Calculated properties

According to LDA, the neutral Ti_Sn defect in ScTiSnN (space group P6_3mc) (32-site supercell, all Δμ = 0 relative to the elemental phases) (remark: doubtful: it includes the strain energy of another functional's geometry) has an E_form of 1.55 eV.

At the HSE06 level, Ti3TaNb (space group C2/m) shows an average DOS within approximately ±0.2 eV of the Fermi level of 0.880 states/eV per atom.

According to vdW-DF3-opt1, a (110)-oriented surface of La2RhSn4 (space group Amm2) (8.1 Å slab) has an average DOS within approximately ±0.2 eV of the Fermi level of 0.713 states/eV per atom.

According to r2SCAN, AlMg2SbO6 (space group R3) has a harmonic average of the effective mass of holes over crystal directions of 2.040 mₑ.

At the HSE06 level, a (110)-oriented surface of ScPd5Zn4 (space group P4/mmm) (4.5 Å slab) shows a calculated VBM–CBM gap of 0.00 eV.

According to PET-OMat-S (machine-learned potential), Ta2WMo8 (space group C2/m) has a bulk modulus of 245 GPa.

According to r2SCAN, Cu6TaNbSe8 (space group F-43m) has a lattice constant a of 11.33 angstrom.

According to HSE06, Hf2Nb2CN2 (space group C2) has an average DOS within approximately ±0.4 eV of the Fermi level of 0.304 states/eV per atom.

At the PBEsol level, the Pb_Ta defect (7-fold site) in Ta3B4 (space group Immm) (1 in every 15 substituted) shows an average DOS within approximately ±0.4 eV of the Fermi level of 0.280 states/eV per atom.

At the r2SCAN level, a (10-10)-oriented surface of MgScAu2 (space group P6_3/mmc) (11.8 Å slab) shows a work function φ of 3.92 eV.

At the r2SCAN+D3(BJ)-ATM level, a (100)-oriented surface of CaZn2Si2 (space group I4/mmm) (8.3 Å slab) shows a work function φ of 3.70 eV.

According to PET-OMAD-S (machine-learned potential), a (100)-oriented surface of CaLa2Pd2 (space group P4/mbm) (11.9 Å slab) has a γ_surf of 0.81 J m⁻².

According to mBEEF, the (100) surface of FrTl2Cl3 (space group I4/mmm) (4.7 Å film) has an electron affinity of 1.80 eV.

According to r2SCAN, Pd substituting for Co in a sheet of CoO2 (1 in 12) (remark: doubtful) has a substitutional energy of 1.83 eV.

When BaSi2 (Pnma) is measured, the band gap is 1.24 eV (diffuse reflectance). According to HSE06, BaSi2 (space group P4_332) has a calculated largest energy gap near the Fermi level of 0.380 eV and a calculated HOMO-LUMO gap of 0.380 eV.

At the r2SCAN level, the Te_Cl defect in Cs4HClBr2 (space group P2/m) (1 in every 4 substituted) shows a substitutional energy of 3.57 eV.

At the PBEsol level, a slab model of the (001) surface of Y6Ru5Ag (around 7 Å thick, {110} surface in the parent cubic setting) shows a calculated VBM–CBM gap of 0.00 eV.

At the HSE06 level, the In_Si defect in CaIrAl4Si2 (space group P4/mmm) (1 in every 8 substituted) shows an average DOS within approximately ±0.4 eV of the Fermi level of 0.187 states/eV per atom.

According to r2SCAN, K4MgCdSn2 (space group P-6m2) has a cell volume per atom of 36.2 Å³ per atom.

At the PBEsol+DMFT level, the Rh_Si defect in Si2CN4 (space group Aea2) (dopant: Rh, 25%) shows a largest long-lived d-shell local moment in the paramagnetic state of 0.520 μ_B and an instantaneous d-shell moment (maximum over sites) of 1.343 μ_B.

According to MACE-MPA-0 (machine-learned potential), NbCo3 (space group Pmmn) (remark: without LO-TO splitting) has a top zone-centre optical mode of 245 1/cm.

According to HSE06, the Cu_Mg defect in MgNi2In (space group P4/mmm) (1 in every 8 substituted) has an average DOS within approximately ±0.4 eV of the Fermi level of 0.393 states/eV per atom.

At the r2SCAN level, the neutral V_Sn defect in a sheet of MgSnAt4 (simulation box of 36 atoms) shows a vertical height h between the lowest and highest atoms of 3.671 angstrom, an average outward displacement of the defect's nearest neighbors of -0.062 angstrom and a largest displacement of a host atom of 0.184 angstrom.

According to r2SCAN, ordered Rb0.4Na0.6Br (space group C2/m) has a harmonic average of the effective mass of holes over crystal directions of 1.399 mₑ.

According to LDA+U, a nanosheet of CuO2 (space group R-3m) (1L) has a work function φ of 7.88 eV.

At the optB88-vdW level, the neutral Ti_In defect in Ti2Ir2In (space group P4/mbm) (simulation box of 30 atoms) shows an average DOS within approximately ±0.4 eV of the Fermi level of 0.693 states/eV per atom.

At the HSE06 level, the neutral V_Cu defect (site 4 of 5) in NiCu7 (space group P2/m) (Ni-rich environment, 32 atoms per supercell) (remark: doubtful: it includes the strain energy of another functional's geometry) shows an E_form of 1.08 eV.

At the r2SCAN level, a neutral B interstitial in Pd6B (space group C2/c) (42-atom cell) shows a largest displacement of a host atom of 0.118 angstrom.

At the RS-DDH level, Fe substituting for Mn in FrMnF3 (space group Pm-3m) (1 in 6) shows a calculated largest energy gap near the Fermi level of 5.594 eV, a calculated HOMO-LUMO gap of 5.594 eV, a M_tot per cell of 1 μ_B and a largest single-site spin moment (m_max) of 4.515 μ_B.

At the PBEsol level, a neutral Nb-on-Ir antisite in Nb2IrRh (space group P4/mmm) (32-atom cell) shows an average DOS within approximately ±0.4 eV of the Fermi level of 0.785 states/eV per atom.

At the r2SCAN+D3(BJ)-ATM level, the Pd_Sn defect in Au2AgIn2Sn (space group P-4m2) (1 in every 4 substituted) (remark: doubtful) shows a substitutional energy of -0.05 eV.

At the BLYP level, a (110)-oriented surface of Cs2MnBr6 (space group Fm-3m) (11.2 Å slab) (remark: doubtful: it includes the strain energy of another functional's geometry) shows a γ_surf of 0.10 J m⁻².